ThIr₂Si₂ (space group P4/nmm), -1.5% biaxial strain in the (001) plane
functional: r2SCAN meta-GGA
volume per atom: 17.1 Å3/atom

rhombohedral perovskite KNbO₃, at 6 GPa
functional: DFT-LDA
volume per atom: 12.0 Å3/atom
measured: KNbO3 (P4mm) at ambient pressure: volume 12.98 Å³/atom (diffraction)

CuSbCl₂I₂ (space group P3m1), at 2 GPa
functional: PBE+D3+U
volume per atom: 26.6 Å3/atom

L21 LuAu₂In, -3% biaxial strain in the (001) plane
functional: r2SCAN meta-GGA
volume per atom: 20.0 Å3/atom
measured: unstrained LuAu2In (Fm-3m): volume 19.84 Å³/atom (diffraction)

CuPt-ordered InAlP2 (space group R3m), at 1 GPa
functional: GFN1-xTB (tight binding)
volume per atom: 23.5 Å3/atom

CoPdNi₂ (space group I4/mmm)
functional: DFT (PBE)
volume per atom: 12.1 Å3/atom

ordered Sn₀.₅Ge₀.₅O₂ (space group P2/c), -2% biaxial strain in the (001) plane
functional: WC
volume per atom: 10.5 Å3/atom

ordered Si₀.₅Sn₀.₅ (space group Amm2)
functional: PET-OMat-S (machine-learned potential)
volume per atom: 22.5 Å3/atom

VSn3S8 (space group P2/m), -0.8% uniaxial strain along [010]
functional: PBE+D3(BJ)
volume per atom: 21.0 Å3/atom

WSTe (space group R3m), +1% biaxial strain in the (0001) plane
functional: PET-OMat-S+D3(BJ) (machine-learned potential)
volume per atom: 21.0 Å3/atom

Cu₂ZnPbS₄ (space group Pmn2₁)
functional: r2SCAN meta-GGA
volume per atom: 20.6 Å3/atom

Fe2CoNi (space group P4/mmm), +0.5% biaxial strain in the (001) plane
functional: DFT-LDA
volume per atom: 10.1 Å3/atom